{"compound": "orthorhombic Co-Cu-Al compound CoCuAl₂", "space_group": "No. 44", "method": "HSE12s", "remark": "doubtful: it relaxed to a cell whose proportions differ from the given one's by over 8%", "mean density of states in a window of roughly ±0.2 eV centred on EF [states/eV per atom]": 0.208, "mean Fermi velocity ⟨vF⟩ [10⁵ m/s]": 7.532}
{"compound": "chalcopyrite MgSiP₂", "system": "at 1.5 GPa", "method": "HSE", "calculated min. direct gap [eV]": 1.946, "measured": "MgSiP2 (chalcopyrite, I-42d) at ambient pressure: band gap 2.34 eV (UV-vis-NIR transmittance)"}
{"compound": "SiSn", "space_group": "P-6m2", "system": "+1.6% biaxial strain in the (0001) plane", "method": "DFT-LDA", "strain energy Es [meV per atom]": 5.782, "mean in-plane stress (negative in compression) [GPa]": 2.203}
{"compound": "monoclinic Cs₂CaCd₂Se₄ (cesium calcium cadmium selenide)", "space_group": "No. 12", "method": "PET-MAD-S 1.6 (machine-learned potential)", "atomic volume [Å³ per atom]": 32}